Simulation summary

crystal  symmetry  functional  result  expt.
PNbSe$_4$  Cmmm  DFT (PBE)  D$_{calc}$ 5.168 g/cc; mean NN distance 2.553 Å; unit cell dimension a 8.702 Å; b-axis lattice constant 8.904 Å; c-axis lattice parameter 3.648 Å; P-site bond length averaged over the 6 nearest neighbours 2.565 Å  -
BaMn$_2$Bi$_2$  I4/mmm  DFT (PBEsol)  D$_{calc}$ 8.104 g/cc; mean NN distance 2.926 Å; unit cell dimension a 4.387 Å; c-axis lattice parameter 14.16 Å; Bi-site bond length averaged over the 4 nearest neighbours 2.751 Å  a = 4.49, c = 14.687 Å (ThCr2Si2-type tetragonal, 300 K, powder XRD)
Ga$_2$TeS  R$\bar{3}$m  DFT (PBEsol)  D$_{calc}$ 5.957 g/cc; mean NN distance 2.707 Å; unit cell dimension a 3.893 Å; c-axis lattice parameter 19.06 Å; Ga-site bond length averaged over the 6 nearest neighbours 2.755 Å  -
Pb$_2$Si$_2$CGe$_3$  Amm2  DFT (PBEsol)  D$_{calc}$ 6.403 g/cc; mean NN distance 2.241 Å; unit cell dimension a 3.945 Å; b-axis lattice constant 6.911 Å; c-axis lattice parameter 13.33 Å; Pb-site bond distance averaged over the first neighbor shell 2.697 Å  -
Zn$_2$SeTe  Pmn2$_1$  DFT (PBE)  D$_{calc}$ 5.325 g/cc; mean NN distance 2.527 Å  -
SiCO4  P63mc  DFT (PBEsol)  D$_{calc}$ 2.137 g/cc; mean NN distance 1.406 Å; unit cell dimension a 4.857 Å; c-axis lattice parameter 7.919 Å; C-site bond length averaged over the 4 nearest neighbours 1.366 Å  -
SbNbTe$_4$  Imma  DFT (r2SCAN)  D$_{calc}$ 6.071 g/cc; mean NN distance 2.840 Å; unit cell dimension a 7.644 Å; b-axis lattice constant 8.602 Å; c-axis lattice parameter 12.06 Å; Sb-site bond length averaged over the 6 nearest neighbours 3.005 Å  -
Cs$_2$OsCl$_3$Br$_3$  Fmm2  DFT (PBEsol)  D$_{calc}$ 4.783 g/cc; mean NN distance 2.673 Å; unit cell dimension a 10.21 Å; b-axis lattice constant 10.51 Å; c-axis lattice parameter 10.38 Å; Cs-site bond length averaged over the 12 nearest neighbours 3.672 Å  -
GaIn2As3  P3m1  DFT (r2SCAN)  D$_{calc}$ 5.454 g/cc; mean NN distance 2.547 Å; unit cell dimension a 4.218 Å; c-axis lattice parameter 10.36 Å; In-site bond length averaged over the 4 nearest neighbours 2.618 Å  -
La$_2$Ag$_2$ZnSn  Pc  DFT (PBEsol)  D$_{calc}$ 7.820 g/cc; mean NN distance 2.805 Å; unit cell dimension a 5.915 Å; b-axis lattice constant 6.078 Å; c-axis lattice parameter 8.804 Å; β (conventional cell) 114.6 degrees  -
tantala  I4/mmm  DFT (PBE)  D$_{calc}$ 5.448 g/cc; mean NN distance 1.921 Å; unit cell dimension a 5.291 Å; c-axis lattice parameter 9.621 Å; smallest separation between any tantalum atom and another atom 1.900 Å  Ta2O5 (β, orthorhombic): density 8.18 g/cm³
Tl2Al  I4/mmm  DFT (PBE)  D$_{calc}$ 8.984 g/cc; mean NN distance 3.194 Å; unit cell dimension a 3.348 Å; c-axis lattice parameter 14.37 Å; Tl-site bond length averaged over the 13 nearest neighbours 3.494 Å  -